First-principles data

| formula | space group | system | method | computed band-gap energy [eV] | measured |
|---|---|---|---|---|---|
| Pb5SnSe6 | C2/m | (010) surface, 19.3 Å film | MS2 | 0.0 | - |
| ordered Sn0.75Si0.25O2 | Cmmm | - | mBJ | 2.8 | - |
| Al2PSb | Cm | - | PBE | 0.8 | - |
| Fe-Co compound FeCo2 | Cmcm | (001)-oriented surface, 10.2 Å film | PBEsol | 0.0 | - |
| lead cadmium selenide (PbCdSe2) | P4/mmm | - | PBE | 0.0 | - |
| Ag4Zn2Si2S5O3 | P1 | - | HSE06@PBE | 2.0 | - |
| MgNb2O6 (magnesium niobate) | P-421m | (100)-oriented surface, 9.5 Å film | HSE06@PBE | 5.0 | bulk MgNb2O6 (Pbcn): optical gap 4.2 eV (single crystal, 15 K, optical absorption edge) |
| Ni-Ag compound NiAg | P-6m2 | - | r²SCAN | 0.0 | - |